Simulation summary

Within PBE, Ca2PF (space group R-3m) is found to have a lattice constant a of 4.077 Å, a lattice constant c of 17.92 Å, a density of 2.514 g/cm³ and a mean distance to the nearest neighbour of 2.783 Å.
Within PBEsol, In2Ga4NSb5 (space group P3m1) is found to have a lattice constant a of 4.243 Å, a lattice constant c of 21.23 Å, a density of 5.675 g/cm³ and a mean distance to the nearest neighbour of 2.524 Å.
Within PBE, Ni₃Ag₃Al₂ (space group Pmm2) is found to have a lattice constant a of 4.344 Å, a lattice constant b of 5.522 Å, a lattice constant c of 4.735 Å, a density of 8.095 g/cm³, a mean distance to the nearest neighbour of 2.638 Å and a shortest distance from Ni to its first shell of neighbours of 2.561 Å.
Within PBE, high quartz (SiO₂) (uniaxial strain ∥ [11̄00]: +2.4%) is found to have a lattice constant a of 5.196 Å, a lattice constant c of 5.517 Å, a density of 2.352 g/cm³, a mean distance to the nearest neighbour of 1.625 Å, a shortest distance from O to its first shell of neighbours of 1.622 Å and a longest distance from O to its first shell of neighbours of 1.628 Å. Measurements on unstrained SiO2 (high quartz (hexagonal, called α in source), P6222) find a density of 2.533 g/cm³ (high-temperature form). Measurements on unstrained SiO2 (β-quartz, P6222) find a = 5, c = 5.5 Å.
Within r2SCAN, Sn₂GeGa₅ (space group P3m1) is found to have a lattice constant a of 4.118 Å, a lattice constant c of 13.08 Å, a density of 5.695 g/cm³ and a mean distance to the nearest neighbour of 2.614 Å.
ordered In₀.₅Ga₀.₅S₀.₅Se₀.₅ (space group R3m) (-1.6% (0001) biaxial strain) was studied in PBE+D3(BJ), where its lattice constant a equals 3.759 Å, its lattice constant c equals 24.24 Å, its density equals 4.966 g/cm³, its mean distance to the nearest neighbour equals 2.491 Å, its shortest distance from S to its first shell of neighbours equals 2.511 Å and its longest distance from S to its first shell of neighbours equals 2.511 Å.
Within PBE, ordered InAs₀.₂₅Sb₀.₇₅ (space group P4̄m2) (pressurized to 1 GPa) is found to have a lattice constant a of 4.595 Å, a lattice constant c of 12.87 Å, a density of 5.497 g/cm³, a mean distance to the nearest neighbour of 2.790 Å, a shortest distance from In to its first shell of neighbours of 2.715 Å and a longest distance from In to its first shell of neighbours of 2.837 Å.
rock-salt ScN (space group Fm-3m) was studied in PBE, where its lattice constant a equals 4.510 Å, its density equals 4.269 g/cm³, its mean distance to the nearest neighbour equals 2.255 Å and its shortest distance from Sc to another atom equals 2.255 Å. Experiment gives ScN (Fm-3m) a = 4.496 Å (NaCl type, 298 K) and a density of 4.21 g/cm³ (B1).
Within PBE, cotunnite HfO₂ (pressurized to 4.5 GPa) is found to have a lattice constant a of 5.531 Å, a lattice constant b of 3.303 Å, a lattice constant c of 6.461 Å, a density of 11.84 g/cm³, a mean distance to the nearest neighbour of 2.136 Å and a shortest distance from O to its first shell of neighbours of 2.124 Å. As measured, HfO2 (phase not stated) at ambient pressure has a density of 10.2 g/cm³.
InAlO₃ (space group R3c) (+1% (0001) biaxial strain) was studied in PBEsol, where its lattice constant a equals 5.202 Å, its lattice constant c equals 13.24 Å, its density equals 6.094 g/cm³, its mean distance to the nearest neighbour equals 1.946 Å, its shortest distance from In to its first shell of neighbours equals 2.116 Å and its longest distance from In to its first shell of neighbours equals 2.294 Å.
Within PBE+D3(BJ), InVP₂Br₂ (space group P6̄m2) is found to have a lattice constant a of 3.667 Å, a lattice constant c of 11.75 Å, a density of 4.702 g/cm³, a mean distance to the nearest neighbour of 2.601 Å, a shortest distance from V to its first shell of neighbours of 2.393 Å and a longest distance from V to its first shell of neighbours of 2.393 Å.
Within rev-vdW-DF2, ordered W₀.₅Mo₀.₅Se₁.₇₅Te₀.₂₅ (space group Pm) (+0.75% (100) biaxial strain) is found to have a lattice constant a of 6.862 Å, a lattice constant b of 3.359 Å, a lattice constant c of 11.63 Å, a density of 7.998 g/cm³, a mean distance to the nearest neighbour of 2.561 Å and a shortest distance from Te to its first shell of neighbours of 2.716 Å.
Within PBE, bilayer Ruddlesden-Popper Sr₃Mo₂O₇ (-1% (001) biaxial strain) is found to have a lattice constant a of 3.956 Å, a lattice constant c of 20.79 Å, a density of 5.783 g/cm³, a mean distance to the nearest neighbour of 2.143 Å, a shortest distance from Sr to its first shell of neighbours of 2.453 Å and a longest distance from Sr to its first shell of neighbours of 2.814 Å. When unstrained Sr3Mo2O7 (I4/mmm) is measured, a = 3.967, c = 20.588 Å (powder, X-ray diffraction).
ordered Ta₀.₅Nb₀.₅W (space group F4̄3m) (pressurized to 12 GPa) was studied in PBEsol, where its lattice constant a equals 6.320 Å, its density equals 16.88 g/cm³, its mean distance to the nearest neighbour equals 2.737 Å, its shortest distance from Nb to its first shell of neighbours equals 2.737 Å, its longest distance from Nb to its first shell of neighbours equals 2.737 Å and its change in volume equals -4.162 %.
orthorhombic BiCrO₃ was studied in PBE+U, where its lattice constant a equals 5.674 Å, its lattice constant b equals 7.834 Å and its lattice constant c equals 5.464 Å.
Within PBEsol, Ti₃Ni₃Al₂ (space group Pm) (uniaxial strain ∥ [001]: -2%) is found to have a lattice constant a of 5.092 Å, a lattice constant b of 4.196 Å, a lattice constant c of 5.192 Å, a density of 5.893 g/cm³, a mean distance to the nearest neighbour of 2.510 Å and a shortest distance from Ti to its first shell of neighbours of 2.503 Å.
TiTaNbRu₃ (space group Pmm2) (pressurized to 4 GPa) was studied in PBEsol, where its lattice constant a equals 3.035 Å, its lattice constant b equals 6.070 Å, its lattice constant c equals 9.646 Å, its density equals 11.68 g/cm³, its mean distance to the nearest neighbour equals 2.641 Å and its shortest distance from Nb to its first shell of neighbours equals 2.633 Å.
Within PBE, Ce₂Pt₂CdPb (space group Cm) is found to have a lattice constant a of 12.31 Å, a lattice constant b of 4.533 Å, a lattice constant c of 5.383 Å, a density of 11.07 g/cm³, a mean distance to the nearest neighbour of 2.842 Å and a β of the conventional cell of 98.67 °.
Within PBE, NiAuMg₂ (space group P4/mmm) (-1% (110) biaxial strain) is found to have a lattice constant a of 4.437 Å, a lattice constant c of 3.283 Å, a density of 7.820 g/cm³, a mean distance to the nearest neighbour of 2.760 Å, a shortest distance from Mg to its first shell of neighbours of 2.760 Å and a longest distance from Mg to its first shell of neighbours of 3.283 Å.
Within PBEsol, Pr₂CuS₄ (space group I4/mmm) (pressurized to 1 GPa) is found to have a lattice constant a of 4.332 Å, a lattice constant c of 14.86 Å, a density of 5.641 g/cm³, a mean distance to the nearest neighbour of 2.479 Å, a shortest distance from Pr to its first shell of neighbours of 2.726 Å and a longest distance from Pr to its first shell of neighbours of 3.142 Å.
K₂MnPI (space group Ima2) (non-spin-polarized) was studied in PBE, where its lattice constant a equals 6.060 Å, its lattice constant b equals 7.180 Å, its lattice constant c equals 13.96 Å, its density equals 3.183 g/cm³ and its mean distance to the nearest neighbour equals 2.727 Å.
Within PBEsol, GeIn2Te4 (space group I-4m2) (at 2 GPa) is found to have a lattice constant a of 5.886 Å, a lattice constant c of 11.45 Å, a density of 6.802 g/cm³, a mean distance to the nearest neighbour of 2.884 Å and a mean distance from the In site to its 6 nearest neighbours of 2.938 Å.
Within PBE, Sr₂AgGaO₄ (space group P4/mmm) is found to have a lattice constant a of 3.848 Å, a lattice constant c of 8.512 Å, a density of 5.492 g/cm³, a mean distance to the nearest neighbour of 2.146 Å, a shortest distance from Ga to its first shell of neighbours of 1.924 Å and a longest distance from Ga to its first shell of neighbours of 1.924 Å.
Within PBE+U, NaCoBiO4 (space group P4322) is found to have a lattice constant a of 6.457 Å and a lattice constant c of 9.057 Å.
Within PBE+U, Ca₂Cr₂GeO₇ (space group P4̄2₁m) is found to have a lattice constant a of 7.828 Å and a lattice constant c of 5.483 Å.
Within PBE+D3(BJ), CrO₃ (space group Ama2) is found to have a lattice constant a of 5.747 Å, a lattice constant b of 8.477 Å, a lattice constant c of 4.788 Å, a density of 2.847 g/cm³ and a mean distance to the nearest neighbour of 1.624 Å. Measurements on it find a = 5.74 Å (oC16, on the paper's own axes) and a density of 2.8 g/cm³.
Cu₃CoNi₂P₃ (space group Amm2) (-1% (010) biaxial strain) was studied in PBE, where its lattice constant a equals 3.493 Å, its lattice constant b equals 10.38 Å, its lattice constant c equals 5.852 Å, its density equals 7.200 g/cm³, its mean distance to the nearest neighbour equals 2.293 Å and its shortest distance from P to its first shell of neighbours equals 2.209 Å.
TaWCu₆ (space group P6̄m2) was studied in PBEsol, where its lattice constant a equals 5.347 Å, its lattice constant c equals 4.140 Å, its density equals 12.09 g/cm³ and its mean distance to the nearest neighbour equals 2.571 Å.
A15 Ti₃Ir (uniaxial strain ∥ [111]: -0.8%) was studied in PBE, where its lattice constant a equals 5.019 Å, its density equals 8.823 g/cm³, its mean distance to the nearest neighbour equals 2.577 Å, its shortest distance from Ti to its first shell of neighbours equals 2.510 Å, its longest distance from Ti to its first shell of neighbours equals 3.095 Å and its mean transverse strain equals 0.484 %. In the lab, unstrained Ti3Ir (A15, Pm-3n) shows a = 5.009 Å.
BaFe₂P₂ (space group I4/mmm) (pressurized to 10 GPa) was studied in PBEsol, where its lattice constant a equals 3.723 Å, its lattice constant c equals 11.51 Å, its density equals 6.473 g/cm³, its mean distance to the nearest neighbour equals 2.363 Å, its shortest distance from Ba to its first shell of neighbours equals 3.180 Å and its longest distance from Ba to its first shell of neighbours equals 3.971 Å. Experimentally, BaFe2P2 (I4/mmm) at ambient pressure has a = 3.84, c = 12.442 Å.
ordered Si₀.₅Ge₀.₅ (space group P3m1) was studied in LDA, where its lattice constant a equals 3.898 Å, its lattice constant c equals 9.544 Å, its density equals 3.995 g/cm³ and its mean distance to the nearest neighbour equals 2.372 Å.
Within PBE, Ge₂Bi₂Te₅ (space group Cm) is found to have a lattice constant a of 13.86 Å, a lattice constant b of 6.198 Å, a lattice constant c of 9.786 Å, a density of 6.556 g/cm³, a mean distance to the nearest neighbour of 2.883 Å and a β of the conventional cell of 133.6 °. Experimentally, Ge2Bi2Te5 (trigonal, P-3m1) has a density of 7.28 g/cm³ (87 K, calculated from lattice parameters).